Simulation summary

When EuO2H2 [P-3m1, No. 164] is calculated with r2SCAN, the atomic volume is 13 Å3/atom. Measurements on SnTiCo2 (Fm-3m) find a volume of 14.02 Å³/atom (diffraction). We ran r2SCAN on Heusler SnTiCo2 [Fm-3m, No. 225] and found that its atomic volume is 14 Å3/atom. We ran HSE06+D3 on Nb4O5I10 [C2, No. 5] and found that its atomic volume is 29 Å3/atom. In the lab, Ni2YSi2 (I4/mmm) shows a volume of 14.97 Å³/atom (diffraction). We ran r²SCAN+rVV10 on Ni2YSi2 [I4/mmm, No. 139] and found that its atomic volume is 15 Å3/atom. When RbTi3PbBi4 [P6/mmm] is calculated with r2SCAN, the atomic volume is 31 Å3/atom. We ran r2SCAN on PdRh2ScB [Pmma, No. 51] and found that its atomic volume is 14 Å3/atom. As measured, GaMn3N (Pm-3m) has a volume of 11.85 Å³/atom (diffraction). When GaMn3N [Pm-3m, No. 221] is calculated with r2SCAN, the atomic volume is 13 Å3/atom. We ran r2SCAN on PaNiP [P63/mmc] and found that its atomic volume is 17 Å3/atom.